Within PET-OMAD-S (machine-learned potential), ScCu₂Ga [P4/mmm] (remark: without LO-TO splitting) is found to have a highest optical phonon frequency at Γ of 236 cm^-1.

CsH2As [C2] was studied in r²SCAN+D3(BJ), where its volume equals 23.2 Å³ per atom.

Within DFT (PBEsol), MgHg₄Se₄Te [I4̄m2] ((001) biaxial strain, ε = +1.2%) is found to have a lowest zone-center optical phonon frequency (negative if imaginary) of 16.57 cm^-1.

W₅Fe [P4/mmm] was studied in EAM (force field) (remark: without LO-TO splitting), where its highest optical phonon frequency at Γ equals 228 cm^-1.

Within r²SCANh, CsKSn2O3 [C2] is found to have a computed band gap of 2.23 eV.

TiMoZn₄ [P4/mmm] was studied in DFT (r2SCAN), where its mass per unit volume equals 7.772 g/cm³, its mean NN distance equals 2.692 angstrom, its a equals 2.712 angstrom, its cell length c equals 11.78 angstrom and its mean distance d_avg of the 12 nearest atoms from the Mo site equals 2.759 angstrom.

KCN [Cc] was studied in PBE0, where its computed band gap equals 7.88 eV.

K₂PtF₄ [P4/mmm] was studied in DFT (PBEsol), where its Voigt–Reuss–Hill shear modulus equals 12.23 GPa, its Hill-averaged Young's modulus equals 31.17 GPa, its C11 equals 43.67 GPa, its C12 equals 13.66 GPa and its C13 equals 13.31 GPa.

Pb₅HgSe₄Te₂ [P6̄m2] was studied in DFT (r2SCAN), where its volume equals 37.2 Å³ per atom.

Within hybrid DFT (HSE06), Ge₂SnSi₅ [Cm] is found to have a volume of 23.7 Å³ per atom.

CaCu₄Sn [F4̄3m] was studied in DFT (PBEsol), where its Voigt–Reuss–Hill shear modulus equals 52.98 GPa, its Hill-averaged Young's modulus equals 135.7 GPa, its C11 equals 158.4 GPa, its C12 equals 75.10 GPa, its C44 equals 62.22 GPa and its isotropic Poisson ratio (VRH) equals 0.280.

Hf₂NbRh₆Zn₃ [Immm] was studied in DFT (LDA) (remark: doubtful: it includes the strain energy of another functional's geometry), where its formation energy referenced to the Fm3̄m phases of HfRh₂Zn and NbRh₂Zn equals -4.247 meV atom⁻¹.

Within PET-OMat-S (machine-learned potential), Rh₃Al₅ [P4mm] is found to have a lowest zone-center optical phonon frequency (negative if imaginary) of 57.20 cm^-1.

PbHfO3 [Ima2] was studied in DFT (PBEsol) (remark: without LO-TO splitting), where its highest optical phonon frequency at Γ equals 758 cm^-1.

TiIrHgAl [F4̄3m] was studied in DFT (r2SCAN), where its mass per unit volume equals 12.11 g/cm³, its mean NN distance equals 2.751 angstrom, its a equals 6.353 angstrom and its mean distance d_avg of the 8 nearest atoms from the Hg site equals 2.751 angstrom.

ScRuNiGa [F-43m] was studied in DFT (r2SCAN), where its heat of formation equals -0.57 eV atom⁻¹.

CsICl6 [R-3m] was studied in DFT (r2SCAN), where its lowest zone-center optical phonon frequency (negative if imaginary) equals -27.20 cm^-1, its mean electronic dielectric constant ε_∞ equals 3.550, its static refractive index n(0) averaged over directions equals 1.884 and its birefringence Δn (n_e − n_o) equals 0.112.

MgCd₂BeTe₄ [Pm] was studied in HLE17, where its m_h* (harmonic average over directions) equals 0.435 m_0.

In₃GaAlP₅ [R3m] was studied in DFT (r2SCAN), where its m_h* (harmonic average over directions) equals 0.244 m_0.

In₂B₄As₃Bi₃ [P3m1] was studied in PET-OMAD-S (machine-learned potential), where its heat of formation equals 0.47 eV atom⁻¹.

In the lab, SiO2 (amorphous) shows a Young's modulus of 70 GPa (293 K). In the lab, SiO2 (amorphous, glass) shows a shear modulus of 31 GPa. SiO₂ [I4₁/amd] was studied in DFT (r2SCAN), where its Voigt–Reuss–Hill shear modulus equals 167.8 GPa, its Hill-averaged Young's modulus equals 412.4 GPa, its C11 equals 522.2 GPa, its C12 equals 128.3 GPa and its C13 equals 154.1 GPa.

In experiments on CsScS2O8 (trigonal, anhydrous alum type, P321), the refractive index is 1.56 (single crystal, at 589 nm, in the basal plane). CsScS₂O₈ [P3̄m1] was studied in DFT (LDA), where its lowest zone-center optical phonon frequency (negative if imaginary) equals -74.71 cm^-1, its mean electronic dielectric constant ε_∞ equals 2.733, its static refractive index n(0) averaged over directions equals 1.653 and its birefringence Δn (n_e − n_o) equals -0.043.

Within r²SCAN+D3(BJ), FeTaCSe₂ [P3m1] (remark: without LO-TO splitting) is found to have a highest optical phonon frequency at Γ of 634 cm^-1.

When Tl3TaS4 (I-43m) is measured, the volume is 28.20 Å³/atom (diffraction). Within DFT (LDA), Tl₃TaS₄ [I4̄3m] is found to have a volume of 26.2 Å³ per atom.

Hf₃ZrO₈ [P2/m] was studied in DFT (PBEsol), where its low-frequency dielectric constant equals 28.1.

Nb₂C [P3̄m1] was studied in DFT (LDA), where its DOS within ~0.4 eV of E_F equals 0.526 states/eV per atom.

BeHgSi₂P₄ [I4̄] was studied in PET-MAD-S 1.6 (machine-learned potential), where its heat of formation equals -0.26 eV atom⁻¹.

ScAg₂Ga₂ [I4/mmm] (lattice fixed to that of YAg₂Ga₂) was studied in AM05, where its computed band gap equals 0.00 eV.

CaIn₂PbBr₆ [R3] (uniaxially strained by +3% along [0001]) was studied in DFT (PBEsol) (remark: without LO-TO splitting), where its highest optical phonon frequency at Γ equals 177 cm^-1.

When unstrained ZrO2 (phase not stated) is measured, the static permittivity is 25 (approximate value). Within DFT (r2SCAN), ZrO2 [Pca21] (+1.2% shear strain between [001] and [010]) is found to have a low-frequency dielectric constant of 25.9.

In₃Al₂N₂P₃ [R3m] (+2.4% [11̄00] uniaxial strain, lateral dimensions fixed) was studied in PET-OMAD-S (machine-learned potential), where its lowest zone-center optical phonon frequency (negative if imaginary) equals 38.69 cm^-1.

Within SevenNet-0 (machine-learned potential), NaLaVO₄ [P4/nmm] (remark: not the ground state) is found to have a volume of 13.4 Å³ per atom.